ScTiAg2 (Pmma, no. 51), in the unit cell of ScTiPt2
functional: DFT (PBEsol)
mean distance to the closest neighbouring atom: 2.744 Å
average of the 12 shortest interatomic distances from the Ag site: 2.841 Å

KHS (R3m, no. 160)
functional: DFT-LDA
calculated bandgap energy: 3.2 eV

wolframite-type NiMoO4 (P2/c, no. 13), (001) biaxial strain, ε = -3%
functional: PBEsol+SOC
remark: not the ground state
magnetization M: 0.3 μB per atom

Ti6GaO (R-3, no. 148)
functional: MACE-MPA-0 (machine-learned potential)
volume: 15 Å3/atom

Ti3S2Te4 (P3m1, no. 156), 2 GPa
functional: r2SCAN+rVV10
lattice constant a: 3.606 Å
unit-cell edge length c: 18.76 Å
calculated density: 5.646 g/cm3
mean distance to the closest neighbouring atom: 2.596 Å
d_min(Ti–first shell): 2.406 Å
distance from titanium to the furthest atom in its first coordination sphere: 2.731 Å

TaCuAl4 (P4/mmm, no. 123)
functional: DFT (PBEsol)
remark: without LO-TO splitting
ω_max(Γ): 324 cm⁻¹

RbNaZnO2 (I4mm, no. 107)
functional: evGW0@r2SCAN
calculated lowest direct bandgap: 4.115 eV

RhAlBr6 (C2, no. 5)
functional: PBEsol+DMFT
calculated bandgap energy: 1.9 eV

ZrPdAuSn (F-43m, no. 216)
functional: r2SCAN meta-GGA
density of electronic states g(E) within roughly 0.2 eV on either side of the Fermi level: 0.361 states/eV per atom
average vF: 6.745 10⁵ m/s

Cs2MgSnCl6 (Fm-3m, no. 225)
functional: PET-MAD-S 1.6 (machine-learned potential)
volume: 30 Å3/atom

Fr2MoCuI6 (Fm-3m, no. 225), 1.5 GPa
functional: r2SCAN+rVV10
remark: not the ground state
magnetization M: 0.3 μB per atom

Al4PAsSb2 (Amm2, no. 38), in the unit cell of Ga4PAsSb2
functional: r2SCANh
calculated bandgap energy: 1.4 eV

Mg4GeSn (R-3m)
functional: r2SCAN meta-GGA
G_VRH: 41.48 GPa
aggregate Young's modulus Y (VRH): 97.93 GPa
second-order elastic constant C11: 105.1 GPa
second-order elastic constant C12: 25.47 GPa
second-order elastic constant C13: 21.80 GPa

Ru2Rh4In5Ga (I4mm), +1% uniaxial strain along [110]
functional: r2SCAN+rVV10
density of electronic states g(E) within roughly 0.4 eV on either side of the Fermi level: 0.373 states/eV per atom
E_strain: 0.785 meV/atom
σ_uniaxial (tensile > 0): 1.617 GPa

YHCl2 (P63/mmc, no. 194)
functional: optB88-vdW
remark: without LO-TO splitting
ω_max(Γ): 1248 cm⁻¹

Sc2AlSiGe (Imm2, no. 44)
functional: DFT (PBEsol)
volume: 18 Å3/atom

HgAlSeI (P3m1, no. 156)
functional: DFT (PBEsol)
remark: doubtful: it relaxed to a cell whose proportions differ from the given one's by over 8%
lowest optical phonon frequency at Γ (imaginary shown as negative): 19.15 cm⁻¹
orientationally averaged electronic relative permittivity εr,∞: 6.166
direction-averaged n(0): 2.483

MgTlO6I (P312), at 4 GPa
functional: HLE17
calculated lowest direct bandgap: 1.314 eV

Ta2Zr4C3 (P3m1, no. 156)
functional: r2SCAN+SOC
density of electronic states g(E) within roughly 0.2 eV on either side of the Fermi level: 0.869 states/eV per atom

WInO4 (P21/c, no. 14), -1.2% uniaxial strain parallel to [100]
functional: rev-vdW-DF2
calculated bandgap energy: 0.0 eV

ReB2-type RuB2, +2% uniaxial strain parallel to [0001]
functional: PET-OMAD-S (machine-learned potential)
volume: 9 Å3/atom
observed: unstrained RuB2 (Pmmn): volume 8.97 Å³/atom (diffraction)

CaCo2Si2 (I4/mmm, no. 139)
functional: DFT-LDA
density of electronic states g(E) within roughly 0.2 eV on either side of the Fermi level: 0.449 states/eV per atom

RbNa2OCl (P4/mbm, no. 127)
functional: LDA (VWN)
electron band mass: 0.35 mₑ

B2 MnPd (Pm-3m), +2.4% biaxial strain in the (001) plane
functional: r2SCAN meta-GGA
remark: not the ground state
lowest optical phonon frequency at Γ (imaginary shown as negative): 192.4 cm⁻¹

Al2GaBAs4 (Pmm2, no. 25)
functional: HSEsol
volume: 20 Å3/atom

Nb6VAl (Pm-3, no. 200)
functional: r2SCAN meta-GGA
E_form: -0.1 eV per atom

Ti3C2N (P-3m1, no. 164), in the unit cell of Zr3C2N
functional: HSE06 hybrid DFT
density of electronic states g(E) within roughly 0.2 eV on either side of the Fermi level: 0.224 states/eV per atom

WPtCd (P4/nmm), +3% biaxial strain in the (001) plane
functional: r2SCAN meta-GGA
lattice constant a: 2.884 Å
unit-cell edge length c: 12.54 Å
calculated density: 15.64 g/cm3
mean distance to the closest neighbouring atom: 2.782 Å
d_min(Cd–first shell): 2.884 Å
distance from cadmium to the furthest atom in its first coordination sphere: 3.237 Å

Ca6SeS4 (C2/m, no. 12)
functional: HSE06 hybrid DFT
volume: 26 Å3/atom

GeSi7 (Pmm2, no. 25)
functional: HSE06 hybrid DFT
calculated bandgap energy: 1.1 eV

ScCdAg2 (P4mm, no. 99)
functional: SevenNet-0 (machine-learned potential)
remark: doubtful: it relaxed to a cell whose proportions differ from the given one's by over 8%
volume: 20 Å3/atom

Sn2GeSi5 (Pmm2, no. 25)
functional: HISS
hole effective mass (harmonic mean over directions): 0.173 mₑ
G_VRH: 57.77 GPa
aggregate Young's modulus Y (VRH): 140.8 GPa
ν_VRH: 0.219
empirically estimated Vickers hardness: 8.723 GPa
longitudinal wave velocity of the polycrystalline aggregate: 6.331 km s⁻¹